HSE06 run on cubic trihafnium tetranitride (I-43d, #220) finished: theoretical direct gap E_g^dir = 1.95 eV, theoretical band gap with SOC = 1.83 eV [lab value: band gap 1.8 eV (cubic Th3P4 type, nearly direct; spectroscopy combined with theory, soft X-ray spectroscopy), band gap 1.8 eV (at an unstated temperature, by x-ray absorption and emission)]
HSE06 run on Ba3Ca2Si2N6 (C2/c, #15) finished: theoretical direct gap E_g^dir = 2.77 eV
r²SCAN run on InGaP2 (I-42d, #122) finished: theoretical direct gap E_g^dir = 1.48 eV [lab value: InGaP2 (alloy, F-43m): band gap 1.9 eV (295 K)]
HSE06 run on Bi14O20(SO4) (Cm, #8) finished: theoretical direct gap E_g^dir = 4.08 eV, theoretical band gap with SOC = 3.66 eV, density ρ = 8.31 g/cm^3, energy relative to competing phases = -18 meV atom⁻¹
HSE06 run on cesium magnesium triiodide (P6_3/mmc, #194) finished: theoretical direct gap E_g^dir = 4.18 eV, theoretical band gap with SOC = 3.94 eV [lab value: band gap 4.8 eV (CsNiCl3 type, approximate value)]
r2SCANh run on ZnWN2 (P6_3/mmc, #194) finished: theoretical direct gap E_g^dir = 2.38 eV, theoretical band gap with SOC = 0.99 eV, density ρ = 11.80 g/cm^3, energy relative to competing phases = 14 meV atom⁻¹
HSE06 run on TiV2O4 (Fd-3m, #227) finished: theoretical direct gap E_g^dir = 2.26 eV, density ρ = 4.64 g/cm^3, energy relative to competing phases = -10 meV atom⁻¹
HSE06 run on Hf3TiB8O20 (P1, #1) finished: theoretical direct gap E_g^dir = 4.07 eV, theoretical band gap with SOC = 4.02 eV
HSE06 run on Cs2RbLuH6 (I4/m) finished: theoretical direct gap E_g^dir = 4.02 eV, theoretical band gap with SOC = 3.89 eV
HSE06 run on K2Si4O9 (P-421m) finished: theoretical direct gap E_g^dir = 5.91 eV
HSE06 run on rhombohedral BiAlO3 (R3c) finished: theoretical direct gap E_g^dir = 4.09 eV, theoretical band gap with SOC = 3.63 eV
HSE06 run on Ag4Hg4V3O12(AsO4) (Pm) finished: theoretical direct gap E_g^dir = 2.91 eV, theoretical band gap with SOC = 2.64 eV